DFT results

Formula  Symmetry  Case  Method  Mean atomic volume [A^3/atom]  expt.
rhombohedral V₂W₃O₁₄  R-3m  -  r2SCAN+U+rVV10  13.7  -
tetragonal Ta₃W₄C₂  I4/mmm  -  r2SCAN  14.2  -
ilmenite-type ZnGeO₃  R-3  -  HSE06  9.9  -
monoclinic NiAu₃₁Tl₁₅PbSb₄P₂₈  Pm  -  r2SCAN  22.5  -
hexagonal Ir₂Si  P-62m  spin-unpolarized  r2SCAN  13.9  -
triclinic Dy₅Tc(BO₃)₆  P-1  -  r2SCAN  11.4  -
trigonal FeCo₂Pt₆  P-31m  -  r2SCAN  14.3  -
orthorhombic MoGaAl  Amm2  -  r2SCAN  15.0  -
monoclinic Ca₈Gd₁₅AuO₃₂  C2/m  -  r2SCAN  16.4  -
tetragonal Li₂TaGa  P4mm  -  r2SCAN  16.4  -
tetragonal La₅Pt₁₄B₆  P4/mmm  -  r2SCAN  16.8  -
Ge2SiO6  Ibam  -  HSE06  15.5  -
tetragonal Ba₆Ga₂O₉  I4/m  -  r2SCAN  18.0  -
monoclinic Pd₂SbAs₂P  P2₁  -  r2SCAN  18.9  -
rhombohedral Ta₇O₁₃N₃  R3m  -  HSE06  26.3  -
NiPt2P6  Pnnm  -  r2SCAN  15.3  -
orthorhombic ThTe₃  Cmcm  -  r2SCAN+D4  32.1  -
rhombohedral RhIr₆  R-3  -  r2SCAN  14.1  -
monoclinic Hg₂BeF₄  P2/c  -  r2SCAN  16.1  -
cubic LiPdCuSn  F-43m  -  r2SCAN+rVV10  15.0  -
trigonal CsPt₂In₃  P-3m1  -  r2SCAN+rVV10  27.2  -
trigonal WPt₃  P-3m1  -  r2SCAN  15.4  -
rock-salt CaO  Fm-3m  -  HSE06  13.8  volume = 13.97 Å³/atom (293 K, diffraction)
rhombohedral Mg₅SeS₄  R-3m  -  HSE06+D3  17.2  -